DFT results

Na2TlPO4 (No. 121) by DFT-PBEsol (remark: without LO-TO splitting) => highest-frequency Γ mode without LO–TO splitting 949 cm-1
intermetallic Ni7Pd2 (No. 162) by MACE-MPA-0 (machine-learned potential) => bulk elastic modulus 194 GPa
C6N4 (No. 14) by HSE06+D3(BJ) => computed direct band gap 3.279 eV, modulus of rigidity (Hill average) 4.64 GPa, polycrystalline Young's modulus (Hill) 11.61 GPa, polycrystalline Poisson's ratio ν (Hill average) 0.251
In3PAs2 (No. 44), -0.8% biaxial strain in the (001) plane by DFT-r2SCAN => E_strained − E_unstrained 0.961 meV per atom, mean in-plane normal stress in the tension-positive convention -0.682 GPa
YScIn2N4 (yttrium scandium indium nitride) (No. 160), +1% biaxial strain in the (0001) plane by DFT-PBEsol => computed direct band gap 1.193 eV
CuInBr4 (copper indium bromide) (No. 82) by DFT-PBEsol => bulk elastic modulus 8 GPa
C10H5F5Fe (No. 11), at 3 GPa by SevenNet-l3i5+D3(BJ) (machine-learned potential) (remark: doubtful: it relaxed to a cell whose proportions differ from the given one's by over 8%) => average volume per atom 8.9 A^3/atom [expt.: C10H5F5Fe (P21/m) at ambient pressure: volume = 10.81 Å³/atom (100 K, diffraction)]
TiZrCN (No. 160) by DFT-HSE06 => density of states N(E) averaged over approximately E_F ± 0.2 eV 0.240 states/eV per atom, average band velocity magnitude at E_F 8.147 10⁵ m/s
InAgO (Cmme), at 2.5 GPa by SCAN => density of states N(E) averaged over approximately E_F ± 0.4 eV 0.125 states/eV per atom
PtMn (P4/mmm), +2.25% uniaxial strain along [100] by DFT (LDA) => net magnetization 0.00 Bohr magnetons per atom
Fe5Ni6Al (Immm) by HSE03 => computed band-gap energy 0.00 eV
intermetallic Hf2MoPb (No. 123) by DFT-PBEsol => θ_D^el 220.0 K